First-principles data

At the r2SCAN+rVV10 level, Ge1 Sb1 Te3 (R3m) (+3% biaxial strain in the (0001) plane) shows an atomic volume of 31.0 Å³/atom.
At the r²SCAN level, Ba1 La1 O6 Sr1 Ta1 (Cm) (+3% uniaxial strain along [001]) (remark: doubtful) shows a hole effective mass mh* harmonically averaged over directions of 2.944 m_e.
At the r2SCAN-L level, Ni1 Pd2 Ru1 Si4 (Pm) (-1% uniaxial strain along [010]) shows a theoretical electronic band gap of 0.00 eV.
At the r²SCAN level, AgSbO2 (R-3m) (remark: doubtful) shows a formation energy of -0.28 eV/atom.
At the GGA-PBEsol level, Co3 Mo1 Pt3 Ti1 (P4̄m2) shows an atomic volume of 13.2 Å³/atom.
At the GGA-PBEsol level, Ag1 As3 Ge2 (Cc) shows an atomic volume of 23.7 Å³/atom.
According to HSE, Au1 O1 S1 Y1 (Cmme) (+2% biaxial strain in the (001) plane, other dimensions held) has a me* of 0.72 m_e.
According to GGA-PBEsol, tetragonal KMnF₃ (I4/mcm) (remark: not the ground state) has a largest on-site spin moment of 4.563 μB, a magneto-crystalline anisotropy energy per atom (positive values indicate an easy axis) of 0.000 meV per atom, an E_MCA/V (easy axis positive) of -0.004 MJ/m³ and an orbital moment m_orb of the most strongly magnetic element of 0.000 μB. Experimentally, KMnF3 (Pnma) has an ordered moment of 4.8 μB (for Mn, 10 K, neutron powder diffraction).
According to WC, Ag1 Ni2 Pb1 (I4/mmm) has a density of electronic states g(E) within roughly 0.4 eV on either side of the Fermi level of 0.637 states/eV per atom.
According to WC, Fe5 Mn1 Ni2 (I4/mmm) has a net magnetic moment μ of 1.88 μB/atom.
According to HSE, Ga1 In1 O4 Zn1 (R3m) (+1.5% biaxial strain in the (10-10) plane, other dimensions held) has a theoretical minimum direct band gap of 2.826 eV, a strain energy per atom of 6.133 meV per atom and a mean in-plane normal stress in the tension-positive convention of 5.619 GPa. Experiment gives unstrained Ga1 In1 O4 Zn1 (R-3m) a band gap of 3.5 eV (single crystal).
At the HSE level, Ge1 Mg2 Te4 (I4̄2m) (on the lattice of Mg2SiTe4) shows a theoretical electronic band gap of 1.72 eV.
At the EAM (force field) level, Co3 Ni1 Pd4 (Pmm2) (-1% uniaxial strain along [010]) shows a strain energy per atom of 0.742 meV per atom and a uniaxial stress (tension positive) of -1.804 GPa.
According to HSE06+D3, C₁₆H₁₁BrO (P2₁/c) (at 0.5 GPa) has a theoretical electronic band gap of 2.66 eV.
At the PBEsol+D3 level, C₇H₇BrO₄ (P1̄) (remark: doubtful: it includes the strain energy of another functional's geometry) shows a formation energy of -0.50 eV/atom.
At the GGA-PBEsol level, PdCu8 (I4/mmm) (+2.4% uniaxial strain along [001], other dimensions held) shows a strain energy per atom of 3.793 meV per atom and a uniaxial stress (tension positive) of 4.747 GPa.
At the optPBE-vdW level, CO2 (P42/mnm) shows an atomic volume of 14.6 Å³/atom. As measured, CO2 (Pa-3) has a volume of 14.82 Å³/atom (150 K, diffraction).
According to SevenNet-0 (machine-learned potential), Nb1 Ni1 Si1 (Imm2) has an atomic volume of 13.8 Å³/atom.
At the MS-PBEl level, Cd1 Co2 In2 Mg1 Ni2 (P4̄m2) (at 2 GPa) shows a net magnetic moment μ of 0.34 μB/atom.
At the r²SCAN level, Ca3Al3Sn2VO14 (P321) shows a theoretical minimum direct band gap of 2.069 eV.
According to ωB97X, O4 Ru1 (C2/c) (at 1.5 GPa) has a strong optical absorption onset E_onset at 10 μm⁻¹ of 8.647 eV, an optical reflectivity at a wavelength of 589 nm of 10.25 %, an index of refraction at 589 nm of 1.942, a k (589 nm) of 0.000, an index of refraction at 193 nm of 2.231 and a k (193 nm) of 0.000.
According to DFT-LDA, Cu1 Ru1 Sr1 Zn1 (R3m) (remark: doubtful) has an average Fermi velocity of 4.182 10⁵ m/s.
At the r²SCAN level, Al2 Co3 Ti3 (R32) (on the lattice of Mo3Co3Al2) shows a mean nearest-neighbour distance of 2.455 Å and an avg. NN distance at the Ti site (12 neighbors) of 2.699 Å.
At the LAK level, Cd1 Pb3 Te4 (P4̄3m) (on the lattice of Pb3ZnTe4) shows a theoretical electronic band gap of 0.36 eV.
According to GGA-PBEsol, TaW2Ti4Cr2 (C2/m) has a formation energy of 0.05 eV/atom.
According to SOGGA11-X, Cl8 Pd4 Se1 Te3 (Cm) has a theoretical minimum direct band gap of 3.126 eV.
At the GGA-PBEsol level, F6 Ho1 K1 Na1 Rb1 (P4₂/mmc) shows a density of 4.111 g/cm^3, a mean nearest-neighbour distance of 2.346 Å, a cell length a of 6.239 Å and a lattice parameter c of 8.851 Å.
At the HSE level, Bi2 Mg1 Pb1 (P4/mmm) shows a density of electronic states g(E) within roughly 0.2 eV on either side of the Fermi level of 0.410 states/eV per atom and an average Fermi velocity of 9.835 10⁵ m/s.
According to GGA-PBEsol, Cd5S2Se2Te (P1) has a modulus of rigidity (Hill average) of 26.32 GPa, an E_VRH of 67.02 GPa, a frequency of the highest optical mode at Γ in the computed cell of 246.7 1/cm, an energy relative to the ordered C2/m structure of -1.136 meV per atom, a VRH Poisson's ratio of 0.273 and a speed of sound (longitudinal, polycrystalline) of 3.534 km s⁻¹.
According to r²SCAN, B6As5Sb (Cm) (+2% biaxial strain in the (001) plane) has a hole effective mass mh* harmonically averaged over directions of 0.218 m_e, a strain energy per atom of 10.64 meV per atom and a mean in-plane normal stress in the tension-positive convention of 5.773 GPa.
At the r²SCAN level, Cu2 Ni7 (C2/m) shows an atomic volume of 10.7 Å³/atom.
According to LAK, Sn3TeSe5 (R3) has a me* of 0.31 m_e.